DFT results

When HgZnSeTe in R3m is calculated with PW91, the volume is 29.4 Å³ per atom.
When Sb4N5 in I4/m, tetragonal is calculated with DFT (LDA), the density of states within about 0.2 eV of the Fermi level is 0.285 states/eV per atom.
When a sheet of ScSbSeTe2 is calculated with optB88-vdW (remark: doubtful), the ionization potential is 5.68 eV.
We ran DFT-PBE on lutetium yttrium oxide (LuYO3) in P3m1, trigonal (-1% uniaxial deformation along [11-20]) and found that its energy relative to the unstrained cell is 0.241 meV/atom and its uniaxial stress, positive in tension is -0.559 GPa.
We ran DFT-PBE on lanthanum scandium tantalum selenide (LaScTa2Se8) in Cm, monoclinic (remark: doubtful) and found that its mean electron effective mass is 0.59 electron masses.
We ran AM05 on rock-salt ScN in Fm-3m (remark: without LO-TO splitting) and found that its highest zone-center phonon frequency is 306 cm⁻¹. Experimentally, ScN (Fm-3m) has a highest zone-centre phonon of 340.7 cm⁻¹ (film, spectroscopic ellipsometry).
When titanium chromium nitride (Ti2CrN3) in Immm, orthorhombic (+0.8% isotropic strain within the (001) plane) is calculated with DFT-PBEsol, the volume is 9.1 Å³ per atom.
When delta1-MoN (under biaxial strain of -3% in the (10-10) plane, other dimensions fixed) is calculated with DFT-PBE, the computed band gap is 0.00 eV. When unstrained MoN (phase not stated) is measured, the band gap is 0 eV (a metal, no gap).
When fcc Co (+2.4% isotropic strain within the (001) plane) is calculated with DFT-PBEsol, the net magnetic moment is 1.63 μB per atom. Experimentally, unstrained Co (close-packed cubic, Fm-3m) has a saturation moment per atom of 1.7 μB.
We ran DFT (LDA) on cadmium manganese oxide (CdMn2O3) in C2/m, monoclinic (alternating spin-up and spin-down (010) planes) and found that its computed band gap is 0.00 eV.
We ran DFT-PBEsol on rhombohedral perovskite KNbO3 (under 4 GPa pressure) and found that its volume is 12.5 Å³ per atom. In the lab, KNbO3 (P4mm) at ambient pressure shows a volume of 12.98 Å³/atom (diffraction).
We ran DFT-r2SCAN on a sheet of iron tantalum selenide (FeTaSe4) (+3.6% uniaxial strain along the shortest lattice vector) and found that its density of states within about 0.2 eV of the Fermi level is 0.252 states/eV per atom, its energy relative to the unstrained cell is 11.90 meV/atom and its uniaxial stress, positive in tension is 3.176 N/m.